Simulation summary

We ran HSE06@PBE on a sheet of SnS (tin(II) sulfide) and found that its IP is 4.95 eV. When InGaSSe (P3m1, no. 156) is calculated with PBE+D3(BJ), the a is 3.817 Å, the lattice parameter c is 16.00 Å, the ρ_calc is 4.861 g/cm3, the mean nearest-neighbour (NN) spacing is 2.505 Å, the d_min(Se–first shell) is 2.493 Å and the longest Se–neighbour distance in the first coordination sphere is 2.611 Å. We ran GLLB-SC on W3MoSe8 (Pmm2) (at 6 GPa) and found that its direction-averaged hole mass mh (harmonic mean) is 0.737 m_e. When TaMnB4 (P63mc) (no spin) is calculated with PBEsol, the volume per atom is 8.6 Å^3/atom. We ran SevenNet-0 (machine-learned potential) on K₂AgVSe₄ (Fddd, no. 70) and found that its volume per atom is 30.5 Å^3/atom. Experiment gives it a volume of 28.67 Å³/atom (diffraction). When In₉Al₂GaTe₃Se₉ (P31m, no. 157) is calculated with PBE+D3(BJ), the volume per atom is 29.8 Å^3/atom. When Cd₂SSe (P3m1, no. 156) (at the lattice parameters of Hg₂SSe) is calculated with PBEsol, the single-crystal elastic constant C33 is 82.34 GPa, the single-crystal elastic constant C44 is 14.34 GPa, the isotropic Poisson ratio (VRH) is 0.347, the polycrystalline longitudinal sound velocity is 3.738 km s⁻¹, the aggregate shear-wave velocity VS is 1.809 km s⁻¹ and the elastic Debye temperature θD is 201.2 K. When CaCuO₂ (Cmcm, no. 63) is calculated with PBE, the DOS near EF (about ±0.2 eV) is 0.181 states/eV per atom. When a sheet of Fe₂AsI (uniaxially strained in-plane by +1%, normal to a shortest lattice vector, remaining dimensions unchanged) is calculated with HSE06, the calculated E_gap is 0.00 eV. When CuAu-I-type Ga₂SbAs (+0.5% isotropic strain within the (001) plane) is calculated with r2SCAN+SOC, the E_strain is 0.434 meV atom⁻¹ and the mean in-plane normal stress in the tension-positive convention is 0.522 GPa. We ran GFN1-xTB (tight binding) on Ga2AlBAs4 (Pm) (-0.75% uniaxial strain along [100]) and found that its E_strain is 0.278 meV atom⁻¹ and its uniaxial stress (tension positive) is -0.584 GPa. When WMo₃O₁₂ (Pm, no. 6) is calculated with LDA (remark: doubtful: it includes the strain energy of another functional's geometry), the ΔHf is -2.36 eV atom⁻¹. We ran GFN1-xTB (tight binding) on InGa₂Al₃P₆ (Pm, no. 6) (+1% isotropic strain within the (010) plane) and found that its volume per atom is 22.7 Å^3/atom. When Heusler LiAg₂In (Fm3̄m, no. 225) (ε_[111] = +2%, uniaxial) is calculated with PBE, the volume per atom is 18.6 Å^3/atom. When unstrained LiAg2In (Fm-3m) is measured, the volume is 17.72 Å³/atom (diffraction). When rutile stannic oxide (P4₂/mnm, no. 136) (ε_[001] = +1.5%, uniaxial) is calculated with rigid-ion Morse (force field) (remark: without LO-TO splitting), the ω_max(Γ) is 854 cm⁻¹. Experiment gives unstrained SnO2 (rutile, P42/mnm) a highest zone-centre phonon of 782 cm⁻¹ (single crystal, B2g, Raman active). When InGaPSb (Ima2) is calculated with PET-OMAD-S (machine-learned potential), the ΔHf is -0.13 eV atom⁻¹.